Computed values

HgIn2S4 (Fd-3m) was studied in HSEsol, where its calculated energy gap equals 1.51 eV. Experiment gives it a band gap of 2.0 eV (spinel, 300 K, direct, optical).

Within HSE06, corrected for spin-orbit coupling, cubic Laves phase TmPt2 is found to have a ΔEf of -1.19 eV atom⁻¹.

cubic MnV2O4 was studied in r2SCAN, where its ΔEf equals -2.48 eV atom⁻¹.

C15 ZrFe2 was studied in optB86b-vdW, where its spin moment of zirconium equals 0.36 μB and its spin moment of iron equals 1.82 μB. Experiment gives ZrFe2 (Fd-3m) an ordered moment of 0.32 μB (for Zr, opposite to the moments of iron, at 4.2 K, by polarised neutron diffraction, on a single crystal) and an ordered moment of 1.56 μB (MgCu2 type, for Fe).

FeB-type HfSi (Pnma) was studied in PET-MAD (a learned potential that was trained on r2SCAN), at its own relaxed structure and not DFT's, where its ΔEf equals -0.86 eV atom⁻¹. Experiment gives HfSi (Pnma) a formation enthalpy of -142 kJ/mol, or -0.737 eV/atom (298 K).

Within G0W0 from HSE06, CsCl-type cesium iodide (No. 221) (using the r2SCAN-rVV10 relaxed structure) is found to have a calculated minimum vertical gap between the valence and conduction bands of 6.49 eV. In the lab, it shows a band gap of 6.14 eV (at 9 K, by three-photon spectroscopy, on a single crystal).

Within r2SCAN+rVV10, copper(I) fluoride (CuF) (No. 216) is found to have an atomization energy per atom of 3.43 eV atom⁻¹.

Within PBE+D3, YFe3 (No. 166) is found to have a total magnetic moment per atom of 1.27 μB per atom. Experimentally, it has a saturation moment per atom of 1.25 μB.

Within HSE06, rock-salt calcium oxide (No. 225) (remark: without LO-TO splitting) is found to have an ω_max(Γ) of 277 cm⁻¹. In experiments on CaO (Fm-3m), the highest zone-centre phonon is 311 cm⁻¹.

H3PO4 (P21/c) was studied in optB86b-vdW, where its V/N equals 9.8 A^3/atom. Experimentally, it has a volume of 8.77 Å³/atom (295 K, diffraction).

Within LAK, chalcopyrite MgSiP2 (I-42d) is found to have an a-axis lattice constant of 5.703 Å and a c lattice constant of 10.342 Å. In experiments on it, a = 5.72, c = 10.11 Å.

beta-Bi2Mo2O9 was studied in PBE+D3 (remark: D3 may have made this false), where its ΔEf equals -1.77 eV atom⁻¹.